Calculated properties

potassium lutetium oxide KLuO₂ (P6₃/mmc, No. 194), under +6.75% shear between [1-100] and [11-20] by HSE06+BSE → RI at 589 nm (incl. excitons) 1.980
ordered ZnIn₀.₅Ga₁.₅O₄ (R-3m, No. 166) by G0W0+BSE → RI at 589 nm (incl. excitons) 2.008
rhombohedral LaAlO3 (R-3c), -3% biaxial strain in the (0001) plane by HSE06+BSE → RI at 589 nm (incl. excitons) 2.169 [experimental value: unstrained LaAlO3 (R-3c): refractive index 2 (at 1240 nm, spectroscopic ellipsometry)]
germania (Ibam, No. 72), at 6 GPa by HSE06+BSE → RI at 589 nm (incl. excitons) 1.859 [experimental value: GeO2 (amorphous) at ambient pressure: refractive index 1.607 (at 589 nm)]
4H-zinc sulphide, -2.4% uniaxial strain parallel to [11-20] by HSE06+BSE → RI at 589 nm (incl. excitons) 2.562 [experimental value: unstrained ZnS (zincblende, F-43m): refractive index 2.3]
Al₂Si₂O₇ (C2/m, No. 12) by HSE06+BSE → RI at 589 nm (incl. excitons) 1.753 [experimental value: Al2Si2O7 (high-pressure phase): refractive index 1.757 (at 589 nm, mean index, synthesised above about 100 kbar, possible OH content)]
m-zirconium dioxide by HSE06+BSE → RI at 589 nm (incl. excitons) 2.320 [experimental value: refractive index 2.13 (monoclinic, at 589 nm)]
ScSbO₄ (Cmmm, No. 65), +1.6% uniaxial strain parallel to [010] by HSE06+BSE → RI at 589 nm (incl. excitons) 2.055